Computed values

BMg3N3(110) slab (space group P4/mmm, no. 123), film 4.4 angstroms in thickness; DFT (r2SCAN); E_vac − E_VBM 4.3 eV
Ga3AlSiO8 (space group Cm), S substituting for O (site 2 of 8), 1 in 16; DFT (PBEsol); substitutional energy 4.3 eV
CoPd5(100) slab (space group Cmmm, no. 65), film 3.8 angstroms in thickness; DFT (PBEsol); mean nearest-neighbour (NN) spacing 2.519 Å; extent of the slab's atomic coordinates along the surface normal 2.618 Å; minimum interatomic distance 2.478 Å
Bi2U (space group P4/nmm, no. 129); HSE12 (remark: not the ground state); theoretical E_gap 0.0 eV; vs observed: band gap 0 eV (a metal, no gap)
CaGe6Mg8Sr (space group I4/mmm, no. 139); optB86b-vdW (remark: doubtful: it includes the strain energy of another functional's geometry); formation energy -0.4 eV per atom
Ca2N2Sr(11-20) slab (space group P-3m1, no. 164), film 11.8 angstroms in thickness; hybrid DFT (HSE06); electron affinity χ 1.8 eV
TeTl (space group C2/c, no. 15), Bi_Tl defect, 1-in-16 replacement; HISS; electronic density of states near the Fermi level (within about 0.4 eV) 0.094 states/eV per atom
Pd5V(100) slab (space group Cmmm, no. 65), film 5.8 angstroms in thickness; DFT (r2SCAN); electronic density of states near the Fermi level (within about 0.2 eV) 0.876 states/eV per atom; highest spin moment of any atom 1.956 μ_B